Computed values

Crystal	Symmetry	Case	Method	Remark	Result	measured
Rb2SeBr4	I4/mmm	substitutional tellurium on the bromine site (Te_Br), site fraction 1/16	DFT (PBEsol)	-	cell spin magnetic moment 1 μ_B; largest atomic spin magnetic moment 0.262 μ_B	-
A15 Nb3Rh	-	-	r2SCAN meta-GGA	-	ν_VRH 0.308; longitudinal sound speed in the polycrystalline material 6.053 km s⁻¹; polycrystalline transverse sound velocity 3.187 km s⁻¹; Debye temperature (elastic) 412.3 K	-
wolframite-type gallium tantalate	P2/c	substitutional rhenium on the tantalum site (Re_Ta), site fraction 1/4	r2SCANh	doubtful	theoretical width of the largest electronic gap close to EF 1.723 eV	undoped GaTaO4 (P2/c): band gap 4.61 eV (powder, diffuse reflectance)
CsMnCl3	Pm-3m	Sr substituting for Mn, 1 in 8	r2SCAN+rVV10	-	ΔE_sub -3.00 eV	-
Ba-Mg-Au compound BaMg2Au	R3m	(11-20) surface plane, 9.6 Å slab	r2SCAN+SOC	-	electronic DOS in a window of about ±0.2 eV centered on the Fermi energy 0.739 states/eV per atom	-
CaMg2AsSb	P3m1	neutral magnesium vacancy (V_Mg) (7-fold site), 45-atom supercell	DFT-LDA	-	theoretical width of the largest electronic gap close to EF 1.005 eV; theoretical E_LUMO − E_HOMO 0.000 eV	-
ordered Mg0.2Cd0.4Hg0.4S	I-4m2	(1 0 0) surface plane, 4.1 Å slab	HSE06 hybrid DFT	-	theoretical minimum direct energy gap 2.691 eV	-
AgSCO3F3	R-3	freestanding sheet, 1-layer slab	rev-vdW-DF2	-	ΔEf -1.26 eV atom⁻¹	-
zirconium titanium nitride ZrTi2N3	P-3m1	neutral zirconium vacancy (V_Zr), 48-atom supercell	r2SCAN+rVV10	-	electronic DOS in a window of about ±0.4 eV centered on the Fermi energy 0.362 states/eV per atom	-
Y-Rh-Ga-Sn compound Y3RhGa3Sn2	P-62m	-	PET-MAD-S 1.6 (machine-learned potential)	without LO-TO splitting	maximum zone-center phonon frequency (no LO-TO splitting) 201 cm-1	-
AgBGeO4	I-4	-	HSE06 hybrid DFT	-	ΔEf -1.68 eV atom⁻¹	-
magnesium mercury telluride MgHg2Te3	P3m1	substitutional bismuth on the tellurium site (Bi_Te) (site 3 of 6), site fraction 1/18	DFT (PBEsol)	-	ΔE_sub 1.42 eV	-
Hf3Co2NiSi3	P3m1	(11-20) surface, 7.9 Å film	DFT (PBEsol)	-	electronic DOS in a window of about ±0.2 eV centered on the Fermi energy 0.610 states/eV per atom	-
Ti-Mo-Al compound TiMo5Al2	R-3m	substitutional zinc on the aluminum site (Zn_Al), site fraction 1/8	HISS	-	electronic DOS in a window of about ±0.4 eV centered on the Fermi energy 0.841 states/eV per atom	-
FeIr2Pd	R-3m	(11-20) surface, 4.0 Å film	vdW-DF	-	work function 4.31 eV	-
Nb-Pt compound NbPt2	I4/mmm	(1 1 0) surface plane, 4.8 Å slab	MACE-MPA-0 (machine-learned potential)	-	surface energy γ 1.58 J/m2	-